Simulation summary

According to DFT-PBEsol, Au5 V1 (space group P2/m) ((001) in-plane biaxial strain of +1.5%, no out-of-plane cell relaxation) has a net magnetization of 0.00 μB/atom.
According to DFT-PBEsol, Ge2 La1 Mg1 Zn2 (space group P-3m1) (remark: without LO-TO splitting) has an ω$_{max}$(Γ) of 234 cm^-1.
According to PET-OMAD-S (machine-learned potential), Rh2 Sn2 Sr1 (space group I4/mmm) has a minimum optical phonon frequency ω$_{min}$ at the Γ point (imaginary modes negative) of 71.26 cm^-1.
According to DFT-PBEsol, AlPb3 (space group Pm-3m) (remark: doubtful) has an elastic-constant Debye temperature T$_{D}$ of 107.5 K.
According to MS1, Cd1 Mg1 S4 Zn2 (space group R3m) has an electron effective mass m* of 0.21 mₑ.
At the mBJ level, Al1 In1 Sb2 (space group P3m1) shows a calculated bandgap energy of 0.99 eV.
According to DFT-r2SCAN, Al (space group R-3m) has a minimum optical phonon frequency ω$_{min}$ at the Γ point (imaginary modes negative) of 12.62 cm^-1.
According to rSCAN, Hg3 Mg1 S2 Se2 (space group Cmm2) has an electron effective mass m* of 0.06 mₑ.
According to r2SCAN+D4, Al2 Bi1 La1 O6 (space group R3) has a cell volume per atom of 10.9 A^3/atom.
At the DFT-PBEsol level, Ba2 Cu2 Mn1 O2 Se2 (space group I4/mmm) shows a bulk modulus K of 75 GPa.
According to DFT-HSE06, F6 Fr1 Pt1 (space group R-3m) (under biaxial strain of +1% in the (0001) plane) (remark: doubtful: the cell isn't fully relaxed) has a mean density of states in a window of roughly ±0.2 eV centred on E$_{F}$ of 0.658 states/eV per atom, a strain energy per atom of -0.088 meV atom⁻¹ and an average in-plane stress (tensile positive) of 0.265 GPa.
According to PET-OMAD-S+D3(BJ) (machine-learned potential), Al4 Ga1 N5 (space group R3m) has a minimum optical phonon frequency ω$_{min}$ at the Γ point (imaginary modes negative) of 107.2 cm^-1, a direction-averaged lattice contribution to the thermal conductivity at 300 K of 138.2 W/m-K, a lattice thermal conductivity perpendicular to the c axis at 300 K of 173.9 W/m-K, a lattice contribution to the c-axis thermal conductivity at 300 K of 66.87 W/m-K and a directionally averaged lattice thermal conductivity at 300 K without isotope scattering of 143.1 W/m-K.
According to MACE-MPA-0 (machine-learned potential), Mo3 Rh5 (space group Amm2) has a heat of formation of -0.21 eV/atom.
According to MACE-MPA-0 (machine-learned potential), Ag1 B1 Ti1 (space group Cmcm) (under biaxial strain of -2.4% in the (100) plane) has a cell volume per atom of 12.7 A^3/atom.
According to DFT (LDA), Ag2 Ga2 Zn1 (space group P-3m1) has a mean density of states in a window of roughly ±0.2 eV centred on E$_{F}$ of 0.212 states/eV per atom.
At the EV93 level, B1 C4 Cu1 N4 (space group P-43m) (uniaxial strain ε = -4.5% along [001]) shows an average ε$_{∞}$ of 3.187, a static refractive index n(0) averaged over directions of 1.785 and a Δn (n$_{e}$ − n$_{o}$) of -0.051.
According to DFT-HSE06, Mn2 O6 Zr1 (space group P-31m) (at 10 GPa) (remark: not the ground state; without LO-TO splitting) has an ω$_{max}$(Γ) of 823 cm^-1.
At the HSE12s level, Al1 O6 Ru1 Sr2 (space group Fm-3m) (under biaxial strain of +1.5% in the (001) plane) (remark: not the ground state) shows a cell volume per atom of 11.4 A^3/atom.
At the DFT-r2SCAN level, La2 Li3 Mg1 Pd4 (space group C222) shows an average nearest-neighbor distance around Li (CN = 8) of 2.752 Å.
In the lab, unstrained CuSbS2 (Pnma) shows a volume of 20.70 Å³/atom (diffraction). According to r2SCAN+rVV10, chalcostibite CuSbS$_{2}$ (uniaxial strain ε = +1% along [001]) has a cell volume per atom of 20.6 A^3/atom.
At the DFT-r2SCAN level, As1 Ga2 In1 S3 (space group Cm) shows an average distance from the In site to its 4 nearest neighbors of 2.517 Å.
According to SevenNet-l3i5 (machine-learned potential), Mg4HgZnTe6 (space group P3m1) has an elastic constant C$_{44}$ of 10.81 GPa, a Poisson's ratio (Hill) of 0.340, a v$_{L}$ (polycrystal) of 3.267 km/s, a polycrystalline transverse sound velocity of 1.609 km/s and an elastic-constant Debye temperature T$_{D}$ of 165.7 K.
According to WC, Mn1 Na1 Sb1 (space group P4/nmm) has a net magnetization of 0.00 μB/atom.
At the DFT-HSE06 level, Nb2 Ta1 (space group Cmmm) shows a cell volume per atom of 17.9 A^3/atom.